First-principles data

r2SCAN meta-GGA predicts that trigonal zirconium indium nitride Zr4In5N3 in #164 has a volume of 18.4 Å³/atom.
DFT (PBEsol) gives cubic barium nickel arsenide BaNiAs in #198 a volume of 22.4 Å³/atom.
r2SCAN meta-GGA predicts that tetragonal intermetallic SmGa2Al2 in #139 has a volume of 19.2 Å³/atom.
r2SCAN meta-GGA gives hexagonal intermetallic TbTh2Al6 in #191 a volume of 22.9 Å³/atom.
r2SCAN+rVV10 gives orthorhombic strontium iridium carbide Sr3IrC in #63 a volume of 34.9 Å³/atom.
r2SCAN meta-GGA gives rhombohedral lanthanum yttrium sulfide LaYS2 in #166 a volume of 23.2 Å³/atom.
DFT (PBE) gives LiLa2Ir3 in P63/mmc a volume of 19.0 Å³/atom.
r2SCAN meta-GGA predicts that monoclinic intermetallic PrNiIn in #12 (spin-paired calculation) has a volume of 22.4 Å³/atom.
DFT (PBE) predicts that tetragonal intermetallic VW in #129 has a volume of 14.8 Å³/atom.
r2SCAN meta-GGA gives Mn5Si3-type Zr5Si3 a volume of 19.3 Å³/atom. When it is measured, the volume is 18.71 Å³/atom (diffraction).
r2SCAN meta-GGA predicts that tetragonal intermetallic ReAl2 in #139 has a volume of 14.4 Å³/atom.
r2SCAN+rVV10 gives cubic CsTlCl3 (cesium thallium trichloride) in #225 a volume of 33.8 Å³/atom.
r2SCAN meta-GGA predicts that hexagonal intermetallic CaCu5 in #191 has a volume of 14.7 Å³/atom.
r2SCAN meta-GGA gives Ni2RuZnGa2 in Amm2 a volume of 12.4 Å³/atom.
r2SCAN meta-GGA gives rhombohedral RbN3 (rubidium azide) in #166 a volume of 23.6 Å³/atom.
r2SCAN+rVV10 predicts that trigonal CsLaSeS in #156 has a volume of 34.2 Å³/atom.